Computed values

Compound	Space group	Case	Functional	Remark	Result	experiment
Zn2AsN3	Cmc21, no. 36	-	HSE06	-	calculated Eg^dir 3.145 eV	-
La2AgAuO4	P-1	+2% uniaxial strain along [010]	HSE06	-	calculated Eg^dir 3.061 eV; E_strained − E_unstrained 1.706 meV per atom; applied uniaxial stress (σ > 0 for tension) 1.586 GPa	-
SnSiGeO6	P1	+2.4% biaxial strain in the (010) plane, other dimensions held	HSE06@PBE	-	calculated Eg^dir 4.952 eV	-
monoclinic AlNbO4	-	-	DD-RSH-CAM	-	calculated Eg^dir 7.095 eV	-
ordered In0.2Al0.8N	Imm2, no. 44	-	HSE06	-	calculated Eg^dir 3.443 eV	In0.2Al0.8N (alloy, P63mc): band gap = 4.24 eV (film, along c, 300 K, spectroscopic ellipsometry)
Cd6S2Se3Te	Cm, no. 8	-	PBE0-1/3	-	calculated Eg^dir 2.451 eV	-
CuAu-ordered In0.5Ga0.5P	-	-	r2SCAN	-	calculated Eg^dir 1.361 eV	In0.5Ga0.5P (alloy, F-43m): band gap = 1.85 eV (direct)
ordered TlBr0.8I0.2	C2/m, no. 12	biaxial ε∥ = +3%, (001) plane	HSE06	-	calculated Eg^dir 2.903 eV	-
Zr3Pt2NiGe3	P3m1, no. 156	-	PBEsol	-	calculated Eg^dir 1.325 eV	-
In4Se3	Pnnm	+5.4% shear strain between [010] and [001]	HSE06	-	calculated Eg^dir 0.742 eV; E_strained − E_unstrained 5.573 meV per atom; shearing stress 1.136 GPa	unstrained In4Se3 (orthorhombic, Pnnm): band gap = 0.64 eV (direct)
AgInGeSe4	I-4, no. 82	-	HSE06	-	calculated Eg^dir 1.935 eV; mh* (harmonic average over directions) 0.519 m_0	-
Zr3GeO8	I-42m, no. 121	-0.8% [001] uniaxial strain	HSE06	-	calculated Eg^dir 5.958 eV; E_strained − E_unstrained 0.758 meV per atom; applied uniaxial stress (σ > 0 for tension) -2.476 GPa	-
CsRbLi2SnO4	P-1, no. 2	-	M08-SO	-	calculated Eg^dir 6.938 eV	-
AlGaS2Se	Cmc21	+0.8% biaxial strain in the (010) plane	DD-r2SCANH	-	calculated Eg^dir 3.723 eV	-
K4Ag3AuZr2S8	C2, no. 5	uniaxial ε_[001] = +1.6%, ε⊥ = 0	PBEsol	-	calculated Eg^dir 1.522 eV	-
RbPbBi	P63mc, no. 186	-	GLLB-SC	-	calculated Eg^dir 0.667 eV	-
Hf2CN4	P-3m1, no. 164	biaxial ε∥ = +1%, (0001) plane	r2SCAN0	-	calculated Eg^dir 4.712 eV	-
ordered In0.875Al0.125N	Amm2, no. 38	-	HSE06	-	calculated Eg^dir 0.947 eV	-
Sc2Hg3Sb4	P-43m	+2.4% uniaxial strain along [110]	HSE06	-	calculated Eg^dir 1.045 eV	-
InAu3O6	P-1, no. 2	-	HSE06	-	calculated Eg^dir 2.652 eV	-
Hf2SnS4Se2	P3m1, no. 156	biaxial ε∥ = +0.75%, (0001) plane	HSE06+D3(BJ)	-	calculated Eg^dir 2.147 eV; optical transition energy (median) 5.703 eV	-
Cd3Zn4SSe6	Cm, no. 8	-	CAM-B3LYP	-	calculated Eg^dir 4.583 eV	-
Ca2Al2Te5	P-3m1, no. 164	biaxial ε∥ = -1.6%, (0001) plane	HSE03	-	calculated Eg^dir 1.013 eV	-
rhombohedral BiAlO3	R3c	+1% biaxial strain in the (10-10) plane	HSE06	-	calculated Eg^dir 4.164 eV; mh* (harmonic average over directions) 1.953 m_0; E_strained − E_unstrained 1.208 meV per atom; avg. in-plane stress (+ = tension) 2.094 GPa	-
PbZn3SSe3	Pmm2, no. 25	+0.5% [010] uniaxial strain	TASK	-	calculated Eg^dir 2.665 eV	-
TaNbO5	P4/nmm, no. 129	-	r2SCAN0	-	calculated Eg^dir 5.186 eV	-
Ag2Zn2AlGaSe6	P1	-	optB88-vdW	-	calculated Eg^dir 0.272 eV	-
AuInGeS4	I-4	on the lattice of AgInGeS4	r2SCAN+D3(BJ)	-	calculated Eg^dir 1.462 eV	-
Li2CaGe	Fm-3m	-	HSE06	-	calculated Eg^dir 0.415 eV; G_Hill 29.33 GPa; E_Hill 70.82 GPa; second-order elastic constant C11 71.86 GPa; second-order elastic constant C12 24.59 GPa; second-order elastic constant C44 33.88 GPa	-
LaY5Sc2O12	P1, no. 1	external pressure of 6 GPa	r2SCAN	-	calculated Eg^dir 5.182 eV	-
CaY2O4	Fd-3m, no. 227	-	r2SCAN-L	-	calculated Eg^dir 4.555 eV	-
CaZnCdSeO6	R3, no. 146	-	r2SCAN	doubtful: the cells may differ in a second way, such as a distortion that only some of them made, so their differences needn't come from the stated change	calculated Eg^dir 2.209 eV	-